Calculated properties

Measurements on Si3N4 (P31c) find an optical gap of 5.6 eV (powder, diffuse reflectance edge). We ran HSE06@PBE on α-Si3N4 and found that its calculated VBM–CBM gap is 6.13 eV.
We ran GGA-PBE on InAl3NAs3 in Cm, No. 8 and found that its calculated VBM–CBM gap is 0.00 eV.